First-principles data

With BLYP, we obtain for hexagonal In3Co2Ti3 (space group P-62m, #189) (at the lattice parameters of Zr3Co2In3) a density of states within about 0.2 eV of the Fermi level of 0.711 states/eV per atom.
With rVV10, we obtain for monoclinic Pb2S3 (space group C2/m, #12) (remark: without LO-TO splitting) a highest zone-center phonon of 455 cm-1.
Measurements on Cs2ZrBr6 (Fm-3m) find an optical gap of 3.76 eV (nanostructure, UV-visible absorption onset). Calculations on vacancy-ordered double perovskite cesium zirconium bromide with DFT-HSE06 yield a calculated band gap of 3.86 eV.
With DFT (LDA), we obtain for trigonal Al3GaN2P2 (space group P3m1, #156) (remark: doubtful: it includes the strain energy of another functional's geometry) a formation energy of -0.65 eV/atom.
With OFR2, we obtain for YAu2As2 (space group P-3m1) a density of states within about 0.2 eV of the Fermi level of 0.278 states/eV per atom.
Calculations on cubic SnFe2Mn (space group Fm-3m, #225) with DFT-HSE06 (remark: not the ground state; doubtful) yield an elastic constant C11 of -210.7 GPa, an elastic constant C12 of 204.5 GPa and an elastic constant C44 of -265.6 GPa.
Calculations on trigonal Pt2HfSe3Te3 (space group P3m1, #156) with BEEF-vdW yield a volume of 26.5 Å³/atom.
With r2SCAN+D3(BJ), we obtain for ZrTa3Si4Te4 (space group I4mm) (+2.4% biaxial strain in the (001) plane) a lattice constant a of 5.140 Å, a lattice constant c of 19.82 Å, a density of 7.970 g/cm³, a mean distance to the nearest neighbour of 2.710 Å, a shortest distance from Zr to its first shell of neighbours of 2.761 Å and a longest distance from Zr to its first shell of neighbours of 2.893 Å.
When BI3 (P63/m) at ambient pressure is measured, the volume is 38.96 Å³/atom (diffraction). With vdW-DF-C09, we obtain for hexagonal boron triiodide (space group P63/m, #176) (P = 8 GPa) a volume of 26.6 Å³/atom.
Calculations on orthorhombic Li2NaO9 (space group Imm2, #44) with SevenNet-0 (machine-learned potential) (remark: doubtful: it relaxed to a cell whose proportions differ from the given one's by over 8%) yield a formation energy of -0.65 eV/atom.
With DFT-PBEsol, we obtain for tetragonal Al2ZnHf (space group P4/mmm, #123) a volume of 16.2 Å³/atom.
With DFT-HSE06, we obtain for monoclinic CdCu2SiSSe3 (space group Cm, #8) ([100] axis strained uniaxially by +0.8%) a calculated band gap of 1.67 eV.
Calculations on tetragonal ZnMgLi2As2 (space group P-4m2, #115) with DFT-r2SCAN yield a volume of 18.4 Å³/atom.
Calculations on monoclinic Na2K2SiO4 (space group C2/m, #12) with DFT-r2SCAN yield a calculated smallest direct gap of 0.995 eV.
With DFT-r2SCAN, we obtain for Nb2InC (space group R-3m) (on the lattice of Zr2InC) a mean distance to the nearest neighbour of 2.496 Å and a mean distance from the Nb site to its 3 nearest neighbours of 2.234 Å.
Calculations on Na3Ba2CaP2Sb (space group Amm2) with DFT-PBEsol yield a calculated smallest direct gap of 0.916 eV.